Computed values

PdNiSb4 [P21/c]
functional: GAM
energy of formation: -0.01 eV per atom

CSi₄ [Imm2, No. 44]
functional: r²SCAN+rVV10
remark: doubtful: it includes the strain energy of another functional's geometry
energy of formation: 0.13 eV per atom

CuInSTe [Cc, No. 9]
functional: PET-MAD-S 1.6 (machine-learned potential)
energy of formation: -0.49 eV per atom

Nb₁₂Sb₃Ta [Pmmm, No. 47]
functional: TM
remark: doubtful: it includes the strain energy of another functional's geometry
energy of formation: -0.33 eV per atom

CuGaSc [Pnma, No. 62]
functional: PET-MAD-S 1.6 (machine-learned potential)
energy of formation: -0.57 eV per atom

ordered Cs₀.₅K₀.₁₂₅Rb₀.₃₇₅CdSb₀.₅As₀.₅ [P1, No. 1]
functional: PBEsol
energy of formation: -0.39 eV per atom

GeMg₂O₄ [Imma, No. 74]
functional: HSE06
energy of formation: -2.38 eV per atom

Ga7Te10 [R32]
functional: LDA
remark: doubtful: it includes the strain energy of another functional's geometry
energy of formation: -0.30 eV per atom
experiment: formation enthalpy = -958 kJ/mol (relying on a tabulated enthalpy of Ga₂Te₃, at 298 K, by the electromotive force method)